Calculated properties

Within rVV10, Ta at the W position (TaW) in MoTe₈Ti₂W (P6̄m2, hexagonal) (1/4 substitution) is found to have a lattice constant a of 3.706 Å, a lattice constant c of 27.80 Å, a mean distance from the doped site to its 6 nearest neighbours of 2.820 Å and a change in volume per atom of 0.314 %.

Cd at the Au position (CdAu) in AuNi₂Sn₄ (R3̄m, rhombohedral) (1/4 substitution) was studied in DFT-r2SCAN, where its lattice constant a equals 4.259 Å, its lattice constant c equals 26.63 Å, its mean distance from the doped site to its 8 nearest neighbours equals 2.884 Å and its change in volume per atom equals 1.157 %.

Within DFT-PBEsol, lanthanum aluminum germanide (P6̄m2, hexagonal) is found to have a lattice constant a of 4.285 Å and a lattice constant c of 4.302 Å.

Y7FeI12 (R-3) was studied in DFT-r2SCAN, where its lattice constant a equals 15.58 Å and its lattice constant c equals 10.80 Å. Measurements on Y7FeI12 (R-3) find a = 15.351, c = 10.661 Å (single crystal, X-ray diffraction).

Rh at the Cu position (RhCu) in Au₃Cu (Pm3̄m, cubic) (1/8 substitution) was studied in DFT-r2SCAN, where its lattice constant a equals 4.016 Å, its mean distance from the doped site to its 12 nearest neighbours equals 2.857 Å and its change in volume per atom equals 0.342 %.

monoclinic indium tantalate was studied in DFT-PBEsol, where its lattice constant a equals 4.831 Å, its lattice constant b equals 5.796 Å, its lattice constant c equals 5.159 Å, its density equals 8.272 g/cm³, its mean distance to the nearest neighbour equals 1.966 Å and its β of the conventional cell equals 91.28 °. Experimentally, it has a = 4.829, b = 5.779, c = 5.159 Å (powder XRD, on the paper's own axes).

Within DFT-r2SCAN, Cd at the Au position (CdAu) in Au₄Y (C2/m, monoclinic) (1/24 substitution) is found to have a lattice constant a of 9.559 Å, a lattice constant b of 4.226 Å, a lattice constant c of 6.715 Å, a mean distance from the doped site to its 12 nearest neighbours of 3.017 Å and a change in volume per atom of 0.508 %.

Zn at the Cd position (ZnCd) (4-fold site) in Cd₂OS (Pnma, orthorhombic) (1/16 substitution) was studied in DFT-r2SCAN, where its lattice constant a equals 5.836 Å, its lattice constant b equals 3.710 Å, its lattice constant c equals 13.73 Å, its mean distance from the doped site to its 2 nearest neighbours equals 1.954 Å and its change in volume per atom equals -1.862 %.

Ga₂PdPtZr₂ (P6̄m2, hexagonal) was studied in DFT-r2SCAN, where its lattice constant a equals 4.465 Å, its lattice constant c equals 5.961 Å, its density equals 10.06 g/cm³, its mean distance to the nearest neighbour equals 2.708 Å and its shortest distance between two atoms equals 2.578 Å.

Within DFT-PBEsol, Cu at the Ge position (CuGe) in A15 GeMo₃ (1/8 substitution) is found to have a lattice constant a of 4.901 Å, a mean distance from the doped site to its 12 nearest neighbours of 2.722 Å and a change in volume per atom of -0.402 %.

Within DFT-r2SCAN, Cd at the Ir position (CdIr) in CuAu-type IrNb (1/16 substitution) is found to have a lattice constant a of 2.865 Å, a lattice constant c of 3.897 Å, a mean distance from the doped site to its 12 nearest neighbours of 2.899 Å and a change in volume per atom of 0.972 %.

Within DFT-r2SCAN, Fe2Co5Ge (Pbam) is found to have a lattice constant a of 4.869 Å, a lattice constant b of 9.568 Å and a lattice constant c of 3.909 Å.